First-principles data

Co2H3O10P2Pb (P-1) / r²SCAN+U / formation enthalpy: -1.8 eV per atom
Ir3OsSr2 (P63/mmc) / r2SCAN meta-GGA / formation enthalpy: -0.1 eV per atom
cesium peroxide (Cs2O2) (Immm) / r2SCAN meta-GGA / formation enthalpy: -1.1 eV per atom; vs experiment: formation enthalpy = -497.87 kJ/mol, or -1.29 eV/atom (298.15 K)
ClMg2N4Y3 (P3m1) / r2SCAN meta-GGA / formation enthalpy: -1.7 eV per atom
vanadium(III) oxybromide (VOBr) (Pmmn) / r²SCAN+rVV10 / formation enthalpy: -2.0 eV per atom
O2Sc2Se (P63/mmc) / r2SCAN meta-GGA / formation enthalpy: -3.2 eV per atom
O6TaTiW (P1) / r²SCAN+U / formation enthalpy: -2.8 eV per atom
RbNi2P2 (I4/mmm) / r²SCAN+rVV10 / formation enthalpy: -0.6 eV per atom
CsLaSe2 (R-3m) / HSE06 hybrid DFT / formation enthalpy: -2.0 eV per atom
As3BaKMg3 (Pmmn) / r²SCAN+rVV10 / formation enthalpy: -1.0 eV per atom
LiTlGeCl4 (Cc) / r2SCAN meta-GGA / formation enthalpy: -1.3 eV per atom
Ca2InN (Cmcm) / DFT (PBE) / formation enthalpy: -0.7 eV per atom
I2Li5N (Immm) / r²SCAN+rVV10 / formation enthalpy: -0.9 eV per atom
VTcOsP (I-4) / r2SCAN meta-GGA / formation enthalpy: -0.4 eV per atom
B2BeO4 (P2/c) / r²SCAN+rVV10 / formation enthalpy: -2.7 eV per atom
magnesium ferrite (MgFe2O4) (Cmcm) / HSE06 hybrid DFT / formation enthalpy: -2.0 eV per atom; vs experiment: MgFe2O4 (magnesioferrite, Fd-3m): formation enthalpy = -1440 kJ/mol (298 K)
NaSiAsO5 (C2/c) / r2SCAN meta-GGA / formation enthalpy: -2.1 eV per atom
CsCl-type RhSc / r2SCAN meta-GGA / formation enthalpy: -1.1 eV per atom; vs experiment: formation enthalpy = -189 kJ/mol
I7MnNaTi (Cmc21) / DFT (PBE) / formation enthalpy: -0.7 eV per atom
AgAuI2 (C2/m) / r²SCAN+rVV10 / formation enthalpy: -0.1 eV per atom
Ga2MoOs4Ta (P4/mmm) / DFT (PBE) / formation enthalpy: -0.1 eV per atom
IrNiW (Imm2) / r2SCAN meta-GGA / formation enthalpy: -0.2 eV per atom
MoU2 (Fmmm) / r2SCAN meta-GGA / formation enthalpy: 0.1 eV per atom
Cl3LiTi (Fddd) / r²SCAN+U+rVV10 / formation enthalpy: -1.9 eV per atom